{"compound": "ZnCdAl4O8", "space_group": "F-43m", "system": "neutral Al vacancy, 28-atom cell", "method": "DFT (LDA)", "largest on-site spin moment [Bohr magnetons]": 0.460}
{"compound": "ScGe₂NbTe₈", "space_group": "Cm", "method": "PET-OMAD-S (machine-learned potential)", "B0 [GPa]": 29}
{"compound": "beta-lithium aluminide", "method": "DFT-PBE", "near-Fermi-level density of states (DOS, window half-width ≈ 0.2 eV) [states/eV per atom]": 0.179, "average vF [10⁵ m/s]": 5.534}
{"compound": "wurtzite aluminum phosphide(101̄0) surface", "system": "6.7 Å thick film", "method": "DFT-PBE", "remark": "doubtful: it includes the strain energy of another functional's geometry", "surface formation energy [J m-2]": 0.77}
{"compound": "barium hydride", "space_group": "Pnma", "system": "lanthanum on the barium site (La_Ba), 1 in every 8 substituted", "method": "MACE-MPA-0 (machine-learned potential)", "substitutional energy [eV]": 0.20}
{"compound": "La₂GaAlO₆(112̄0) surface", "space_group": "R3̄", "system": "8.1 Å thick film", "method": "DFT (LDA)", "surface formation energy [J m-2]": 1.43}
{"compound": "ordered InAs₀.₅P₀.₅(112̄0) surface", "space_group": "P3m1", "system": "6.3 Å thick film", "method": "DFT (LDA)", "E_vac − E_CBM [eV]": 4.46}
{"compound": "ordered Ga₀.₅Al₀.₅N(112̄0) surface", "space_group": "P3m1", "system": "4.7 Å thick film", "method": "PBEsol+D3", "remark": "doubtful: it includes the strain energy of another functional's geometry", "surface formation energy [J m-2]": 2.60}
{"compound": "ZrTiSe₂Te₂", "space_group": "Pm", "system": "isolated sheet, 1 ML", "method": "PBE+D3(BJ)", "heat of formation [eV atom⁻¹]": -0.88}
{"compound": "Fe₃Ni₂", "space_group": "Fmmm", "method": "DFT-PBE", "volume [A^3/atom]": 11.4}
{"compound": "In₈Ga₂PNAs₈", "space_group": "C2", "method": "MACE-MPA-0+D3(BJ) (machine-learned potential)", "volume [A^3/atom]": 25.6}
{"compound": "ordered Hf₀.₅Ti₀.₅O₂", "space_group": "P2₁", "method": "r2SCAN+rVV10", "calculated widest band gap in the vicinity of the Fermi level [eV]": 2.872, "calculated energy of the lowest unoccupied state relative to the highest occupied state [eV]": 2.872, "measured": "Hf0.5Ti0.5O2 (orthorhombic, Pbcn): optical gap 3.42 eV (nanostructure, nanocrystalline sputtered film, allowed indirect transition, optical transmission)"}
{"compound": "Si₂CGe", "space_group": "Pmm2", "system": "gallium on the silicon site (Ga_Si) (next to 2 Ge and 2 Si), 1 in every 16 substituted", "method": "GFN1-xTB (tight binding)", "near-Fermi-level density of states (DOS, window half-width ≈ 0.4 eV) [states/eV per atom]": 0.241}
{"compound": "InBP₂(112̄0) surface", "space_group": "P3m1", "system": "3.7 Å thick film", "method": "DFT-PBE", "surface formation energy [J m-2]": 0.05}
{"compound": "Sc₂Ga₂SiO₈", "space_group": "C2/m", "method": "DFT-PBEsol", "calculated widest band gap in the vicinity of the Fermi level [eV]": 3.353, "calculated energy of the lowest unoccupied state relative to the highest occupied state [eV]": 3.353}
{"compound": "TiMo₃S₆Se₂", "space_group": "Cm", "system": "isolated sheet, 1 ML", "method": "DFT (LDA)", "remark": "doubtful", "vacuum work function [eV]": 5.87}
{"compound": "PtPdSe₂TeS", "system": "isolated sheet", "method": "DFT-PBE", "remark": "doubtful", "IP [eV]": 5.28}
{"compound": "D022-ordered CrNi₃(100) surface", "system": "6.9 Å thick film", "method": "DFT-PBE", "remark": "not the ground state", "near-Fermi-level density of states (DOS, window half-width ≈ 0.2 eV) [states/eV per atom]": 1.260, "spin polarization near the Fermi level [%]": 21.07, "largest on-site spin moment [Bohr magnetons]": 2.897}
{"compound": "CaSnF2I2", "space_group": "P4mm", "system": "sheet, 1 layer", "method": "DFT (LDA)", "remark": "doubtful", "E_vac − E_CBM [eV]": 3.83}
{"compound": "CsBe₂BO₃F₂", "space_group": "R32", "system": "phosphorus on the oxygen site (P_O), 1 in every 12 substituted", "method": "DFT-PBEsol", "M_tot per cell [Bohr magnetons]": 1, "largest on-site spin moment [Bohr magnetons]": 0.198}
{"compound": "CoPtNi", "system": "slab cut parallel to the (001) plane, approximately 13 Å in thickness, {0001}-oriented in the parent hexagonal frame, aluminum in place of the outermost platinum", "method": "DFT-PBEsol", "vacuum work function [eV]": 4.63}
{"compound": "ordered Cd₀.₇₅Zn₀.₂₅O(010) surface", "space_group": "C2/m", "system": "4.9 Å thick film", "method": "r2SCAN+D4", "E_vac − E_CBM [eV]": 4.62}
{"compound": "delta-tungsten mononitride", "space_group": "P6̄m2", "method": "DFT-PBE", "unit cell dimension a [Å]": 2.866, "cell parameter along the c axis [Å]": 2.909, "density [g/cc]": 15.87, "mean nearest-neighbor separation [Å]": 2.203, "shortest interatomic distance [Å]": 2.203, "measured": "a = 2.893, c = 2.826 Å (hexagonal, WC type (Bh), possibly oxygen-containing), density 15940 kg/m³ (hexagonal)"}
{"compound": "zinc oxide(110) surface", "space_group": "P4₂/mnm", "system": "17.6 Å thick film", "method": "HSE06@PBE", "calculated bandgap [eV]": 2.63, "measured": "bulk ZnO (wurtzite, P63mc): band gap 3.37 eV (bulk)"}
{"compound": "alpha-quartz SiO2", "space_group": "P3121", "system": "(0001) surface, 9.1 Å film", "method": "DFT-PBE", "E_vac − E_CBM [eV]": 4.20, "measured": "SiO2 (phase not stated): electron affinity 0.9 eV"}
{"compound": "Cd2Hg3ZnSe3Te3", "space_group": "Cm", "method": "DFT-r2SCAN", "energy of mixing ΔE_mix (reference states: Cd₅ZnSe₃Te₃ and Hg₅ZnSe₃Te₃, both in space group Cm) [meV/atom]": -1.405}
{"compound": "ZrTiN2", "space_group": "P3m1", "method": "rSCAN", "near-Fermi-level density of states (DOS, window half-width ≈ 0.4 eV) [states/eV per atom]": 0.296}
{"compound": "CoAl₂(112̄0) surface", "space_group": "P3̄m1", "system": "6.9 Å thick film", "method": "DFT-PBEsol", "mean nearest-neighbor separation [Å]": 2.384, "slab thickness between the outermost nuclei [Å]": 5.611, "shortest interatomic distance [Å]": 2.337}
{"compound": "spinel cadmium chromium sulfide", "space_group": "Fd3̄m", "method": "DFT-r2SCAN", "largest on-site spin moment [Bohr magnetons]": 2.806, "measured": "ordered moment 3 μB (normal cubic spinel, single crystal, for Cr, 2 K, SQUID magnetometry)"}
{"compound": "monoclinic Cu2GeS3", "space_group": "Cc", "system": "(010) surface, 5.6 Å film", "method": "DFT-r2SCAN", "IP [eV]": 5.32}
{"compound": "NbW₂C₂N", "space_group": "P3m1", "system": "neutral native nitrogen interstitial (Nᵢ), pure-element reservoirs, 24-atom supercell", "method": "DFT-PBEsol", "remark": "doubtful: it includes the strain energy of another functional's geometry", "formation enthalpy [eV]": 3.53}
{"compound": "Ga₂AlNP₂(100) surface", "space_group": "Imm2", "system": "3.6 Å thick film", "method": "HSE06@PBE", "calculated bandgap [eV]": 1.97}